We ran Stillinger-Weber (force field) on Zn3S2Te in P3m1 and found that its cell volume per atom is 22.9 Å³ per atom.
We ran r²SCAN+SOC on neutral C in an interstitial position (C_i) in Ru3TaSi2 in P4/mmm (24-atom supercell, referenced to the pure elements) (remark: doubtful: it includes the strain energy of another functional's geometry) and found that its formation enthalpy is -0.56 eV.
We ran PET-OMat-S (machine-learned potential) on CoTiGe in Pnma and found that its Voigt–Reuss–Hill shear modulus is 73.25 GPa, its Hill-averaged Young's modulus is 189.9 GPa, its Γ-point frequency of the computational cell's topmost phonon branch is 308.6 cm-1, its Poisson's ratio (Hill) is 0.297, its longitudinal wave speed c_L in a polycrystal is 5.950 km s⁻¹ and its shear sound speed (polycrystalline) is 3.200 km s⁻¹.
When TiAg2MgS4 in I-4 is calculated with BEEF-vdW, the harmonic average of the effective mass of holes over crystal directions is 1.172 mₑ.
We ran HSE03 on a (11-20)-oriented surface of AlRbPH in P6_3mc (t_film = 9.9 Å) and found that its calculated E_g is 2.19 eV.
When the (100) surface of Ni7Ge2Si in I4/mmm (7.2 Å film) is calculated with r²SCAN+rVV10 (remark: doubtful: it includes the strain energy of another functional's geometry), the surface energy σ is 1.86 J/m2.
When Zn7S3TeSe3 in Cm is calculated with MACE-MPA-0 (machine-learned potential), the enthalpy of formation is -0.70 eV per atom.
When epsilon-indium monoselenide in P-6m2 is calculated with HSE06, the calculated largest gap near E_F is 1.161 eV and the calculated E_gap (HOMO-LUMO) is 1.161 eV. In the lab, InSe (P-6m2) shows a band gap of 1.31 eV (4 K, near-band-edge photoluminescence peak).
We ran r²SCAN+SOC on Ag3Fr3Sb2 in R-3m (remark: doubtful) and found that its CBM effective mass is 0.47 mₑ.
When Au on the Cu site (Au_Cu) (4-fold site) in NiCu3Ca2As4 in P-4m2 (sublattice concentration 1/12) is calculated with HSE06, the energy of substitution is 0.54 eV.
When a (100)-oriented surface of NiMnSrGe2 in I-4m2 (t_film = 4.1 Å) is calculated with HSE12s, the density of states N(E) averaged over approximately E_F ± 0.2 eV is 0.273 states/eV per atom, the electron spin polarization in an energy window around E_F is 99.63 % and the highest spin magnetic moment among all atomic sites is 4.313 μB.
We ran MS-B86bl on a (001)-oriented surface of Nb2TaSi6 in C222 (t_film = 13.1 Å) (remark: doubtful: it includes the strain energy of another functional's geometry) and found that its surface energy σ is 2.37 J/m2.
We ran SCAN0 on Pb10TeSSe8 in P-1 and found that its calculated E_g is 1.57 eV.
When In5AlRb4 in I4mm is calculated with HSE06 (remark: doubtful: the cell and its end members may not have kept one structure), the ΔH_mix relative to Rb2In3 (I4/mmm) and Rb2Al3 (I4/mmm) is 29.44 meV per atom.
When a (10-10)-oriented surface of InPt4Sc3 in R-3m (t_film = 6.6 Å) is calculated with vdW-DF3-opt2, the density of states N(E) averaged over approximately E_F ± 0.2 eV is 0.626 states/eV per atom.
When W substituting for Ni in NiSi2 in Fm-3m (1 in 16) is calculated with HSE12s (remark: doubtful), the density of states N(E) averaged over approximately E_F ± 0.4 eV is 0.230 states/eV per atom.